PBEsol predicts that Fe₂PdZn [P4/mmm, no. 123] (remark: not the ground state) has a density ρ of 9.122 g/cm³, a mean distance to the closest neighbouring atom of 2.562 Å, a cell parameter a of 3.072 Å, a c lattice constant of 5.467 Å and an average nearest-neighbor distance at the 14-coordinate Fe site of 2.735 Å.
PBE predicts that CoCu₅Sn₆ [R3̄, no. 148] (ε_biax = -3% in the (0001) plane) has a cell parameter a of 6.909 Å, a c lattice constant of 15.84 Å, a density ρ of 8.287 g/cm³, a mean distance to the closest neighbouring atom of 2.574 Å, a minimum distance from Cu to its nearest neighbors of 2.574 Å and a d_max from Cu to its first coordination shell of 2.711 Å.
PET-MAD-S 1.6 (machine-learned potential) predicts that WPdSi [Pnma, no. 62] (ε_biax = -1% in the (001) plane) (remark: doubtful: it relaxed to a cell whose proportions differ from the given one's by over 8%) has a volume per atom of 14.5 Å³/atom.
Measurements on unstrained La2O3 (hexagonal, P-3m1) find a band gap of 5.8 eV. PBEsol predicts that La₂O₃ [P6/mmm, no. 191] (ε_biax = -2% in the (0001) plane) has a theoretical band-gap energy of 1.28 eV.
As measured, S (Fddd) has a volume of 25.76 Å³/atom (298 K, diffraction). PET-OMat-S (machine-learned potential) gives S [P3₂21, no. 154] a volume per atom of 34.4 Å³/atom.
PET-MAD-S 1.6 (machine-learned potential) predicts that an ultrathin sheet of Hf₂Zr₃S₁₀ (in-plane εxx = εyy = +2.4%) has an energy relative to the unstrained structure of 12.33 meV/atom and an average in-plane stress σ2D (+ tensile, − compressive) of 2.019 N/m.
LDA predicts that HgZnSe₂ [P3m1, no. 156] has a compression modulus of 62 GPa.
PBEsol predicts that W₄MoN₅ [P6̄m2, no. 187] (+1% uniaxial deformation along [0001]) has a cell parameter a of 2.838 Å, a c lattice constant of 14.50 Å, a density ρ of 14.80 g/cm³, a mean distance to the closest neighbouring atom of 2.177 Å, a minimum distance from N to its nearest neighbors of 2.150 Å and a d_max from N to its first coordination shell of 2.218 Å.
PBEsol predicts that SnWO₅ [Pm, no. 6] (+1.5% biaxial strain in (001), no Poisson relaxation) has a mean distance to the closest neighbouring atom of 1.906 Å, a minimum distance from Sn to its nearest neighbors of 1.963 Å and a d_max from Sn to its first coordination shell of 2.192 Å.
PBEsol predicts that GaSc₂N₃ [P3m1, no. 156] (remark: without LO-TO splitting) has a highest optical phonon frequency at Γ of 668 cm⁻¹.
PET-OMat-S (machine-learned potential) predicts that In₂AlSb₃ [P3m1, no. 156] has an elastic stiffness constant C44 of 16.88 GPa, a VRH Poisson's ratio of 0.290, a Vickers hardness (empirical model) of 2.877 GPa, a longitudinal sound velocity vl (polycrystalline) of 3.584 km/s, an isotropic aggregate VS of 1.950 km/s and a Debye temperature from elastic constants of 199.2 K.
PET-OMAD-S+D3(BJ) (machine-learned potential) gives Cu₂InAlO₄ [P3̄m1, no. 164] a min. optical phonon freq. at Γ (imag. as negative) of 39.44 cm⁻¹.